Simulation summary

## HfWTiN3 (space group P-3m1), on the lattice of HfZrTiN3
PBEsol results
density of states within about 0.4 eV of the Fermi level: 0.490 states/eV per atom

## SbN2Se2 (space group C2/m)
HSE06+D3(BJ) results
density of states within about 0.4 eV of the Fermi level: 0.265 states/eV per atom

## Ba2SrLa3Ca6 intermetallic (space group I4mm), biaxially strained by +3% in the (110) plane, cell otherwise fixed
r2SCAN results
density of states within about 0.4 eV of the Fermi level: 1.472 states/eV per atom
energy relative to the unstrained cell: 8.474 meV/atom
mean in-plane stress, positive in tension: 0.934 GPa

## CoIn4 (space group I4/mmm)
r2SCAN results
density of states within about 0.4 eV of the Fermi level: 0.768 states/eV per atom
highest zone-centre vibration of the computed cell: 200.6 cm⁻¹

## Ru2ZrGe (space group P4/mmm)
r2SCAN results
density of states within about 0.4 eV of the Fermi level: 0.213 states/eV per atom
highest zone-centre vibration of the computed cell: 274.4 cm⁻¹

## ScTiZr6Cu4 intermetallic (space group I4mm), biaxially strained by +2.4% in the (001) plane, cell otherwise fixed
r2SCAN+SOC results
density of states within about 0.4 eV of the Fermi level: 0.759 states/eV per atom

## yttrium cobalt oxide Y6CoO12 (space group R-3), same cell size and shape as Sc6CoO12
r2SCAN results
density of states within about 0.4 eV of the Fermi level: 0.344 states/eV per atom
spin polarisation near the Fermi level: -65.14 %
largest spin moment on one atom: 1.525 μB

## tantalum vanadium carbide TaV2C3 (space group P4/nmm)
PBEsol results
density of states within about 0.4 eV of the Fermi level: 0.514 states/eV per atom
shear modulus (Hill average): 216.2 GPa
Young's modulus (Hill average): 530.3 GPa
elastic constant C11: 604.8 GPa
elastic constant C12: 228.5 GPa
elastic constant C13: 142.5 GPa

## ScTaTiFe3 intermetallic (space group I4/mmm)
r2SCAN results
density of states within about 0.4 eV of the Fermi level: 0.473 states/eV per atom
highest zone-centre vibration of the computed cell: 336.2 cm⁻¹
energy of mixing from ScTi2Fe3 and ScTa2Fe3 in the P4/mmm structure: -19.75 meV/atom

## Ti2Cu3Ag intermetallic (space group P-6m2)
HSE06 results
density of states within about 0.4 eV of the Fermi level: 0.572 states/eV per atom
shear modulus (Hill average): 50.21 GPa
Young's modulus (Hill average): 133.3 GPa
highest zone-centre vibration of the computed cell: 239.4 cm⁻¹
energy of mixing from TiCu2 and TiAg2 in the P6/mmm structure: 30.54 meV/atom
Poisson's ratio (Hill average): 0.328

## La3Au2Zn intermetallic (space group P4/mmm)
TASK results
density of states within about 0.4 eV of the Fermi level: 0.656 states/eV per atom

## ordered CsK0.5Rb0.5O2Cl (space group Cm)
BEEF-vdW results
remark: doubtful: the average over energy may be far from the value at the Fermi level itself, and can even change the other way
density of states within about 0.4 eV of the Fermi level: 1.087 states/eV per atom

## TiMnAu4 intermetallic (space group Cmmm)
r2SCAN results
density of states within about 0.4 eV of the Fermi level: 0.381 states/eV per atom
spin polarisation near the Fermi level: 18.35 %
highest zone-centre vibration of the computed cell: 227.4 cm⁻¹
largest spin moment on one atom: 4.349 μB
energy of mixing from MnAu2 and TiAu2 in the I4/mmm structure: -8.849 meV/atom

## Cr2Ir5Au intermetallic (space group I4/mmm)
r2SCAN results
density of states within about 0.4 eV of the Fermi level: 0.879 states/eV per atom
spin polarisation near the Fermi level: 40.29 %
highest zone-centre vibration of the computed cell: 240.1 cm⁻¹
largest spin moment on one atom: 2.802 μB
energy of mixing from CrIr3 and CrAu3 in the Pm-3m structure: 161.8 meV/atom

## MgPbGeO4 (space group Pmc2_1), same cell size and shape as CdPbGeO4
LDA results
density of states within about 0.4 eV of the Fermi level: 0.101 states/eV per atom

## TiVWCo intermetallic (space group Imm2)
PBEsol results
density of states within about 0.4 eV of the Fermi level: 0.774 states/eV per atom
highest zone-centre vibration of the computed cell: 322.5 cm⁻¹

## CoPt3Si8 (space group Pm-3m)
SCAN results
density of states within about 0.4 eV of the Fermi level: 0.171 states/eV per atom

## PtSiGe (space group Pmn21)
LDA results
density of states within about 0.4 eV of the Fermi level: 0.353 states/eV per atom
energy of mixing from PtGe2 and PtSi2 in the Pnnm structure: -2.968 meV/atom

## CuGe2P3 (space group Cm)
r2SCAN+D3(BJ) results
density of states within about 0.4 eV of the Fermi level: 0.075 states/eV per atom

## Hf5NbAu2 (space group P-4m2)
r2SCAN+rVV10 results
density of states within about 0.4 eV of the Fermi level: 0.741 states/eV per atom
energy of mixing from Nb3Au and Hf3Au in the Pm-3n structure: -22.12 meV/atom

## TaNb4Mo intermetallic (space group Cmmm)
r2SCAN results
density of states within about 0.4 eV of the Fermi level: 1.167 states/eV per atom
highest zone-centre vibration of the computed cell: 231.9 cm⁻¹
energy of mixing from Nb5Mo and Ta5Mo in the Cmmm structure: -7.185 meV/atom

## Rh5Au4 (space group I4/mmm)
SCAN results
density of states within about 0.4 eV of the Fermi level: 1.440 states/eV per atom

## Pd9Al2Cd intermetallic (space group P-3m1), same cell size and shape as Pd9CdIn2
r2SCAN results
density of states within about 0.4 eV of the Fermi level: 0.811 states/eV per atom

## tungsten aluminum boride W8Al3B (space group P422)
LAK results
density of states within about 0.4 eV of the Fermi level: 0.544 states/eV per atom

## PtPdCoNi intermetallic (space group Imma)
PBEsol results
density of states within about 0.4 eV of the Fermi level: 1.351 states/eV per atom
spin polarisation near the Fermi level: -60.79 %
shear modulus (Hill average): 101.5 GPa
Young's modulus (Hill average): 265.6 GPa
highest zone-centre vibration of the computed cell: 268.7 cm⁻¹
largest spin moment on one atom: 1.930 μB

## ordered Ba3In0.5Ga0.5O5 (space group I-42m), biaxially strained by +3% in the (001) plane, cell otherwise fixed
OFR2 results
density of states within about 0.4 eV of the Fermi level: 1.153 states/eV per atom

## Ta2Nb2Mn intermetallic (space group Fmmm)
r2SCAN results
density of states within about 0.4 eV of the Fermi level: 0.835 states/eV per atom

## Fe2As2O7 (space group C2/m)
rMS-RPBEl results
density of states within about 0.4 eV of the Fermi level: 0.196 states/eV per atom
spin polarisation near the Fermi level: -93.37 %
largest spin moment on one atom: 3.671 μB

## Ga2Al4N3As3 (space group Cm), +0.8% strain applied along the [100] axis
LDA results
density of states within about 0.4 eV of the Fermi level: 0.083 states/eV per atom
energy relative to the unstrained cell: 0.365 meV/atom
uniaxial stress, positive in tension: 0.831 GPa

## ScMnFe3Co intermetallic (space group R3m)
r2SCAN results
density of states within about 0.4 eV of the Fermi level: 0.811 states/eV per atom
spin polarisation near the Fermi level: -55.88 %
highest zone-centre vibration of the computed cell: 354.9 cm⁻¹
largest spin moment on one atom: 3.754 μB
energy of mixing from ScMnFe4 and ScMnCo4 in the F-43m structure: -65.47 meV/atom

## L10 NiPt
PBEsol results
density of states within about 0.4 eV of the Fermi level: 1.492 states/eV per atom
spin polarisation near the Fermi level: -33.66 %
largest spin moment on one atom: 0.719 μB
experiment: Ni0.5Pt0.5 (alloy, Fm-3m): ordered moment = 0.28 μB (for Ni, magnetic diffuse neutron scattering)

## ordered SrZn0.5Hg1.5Al2 (space group Amm2)
PBEsol results
density of states within about 0.4 eV of the Fermi level: 0.351 states/eV per atom
highest zone-centre vibration of the computed cell: 271.2 cm⁻¹
energy of mixing from SrZn2Al2 and SrHg2Al2 in the I4/mmm structure: -8.108 meV/atom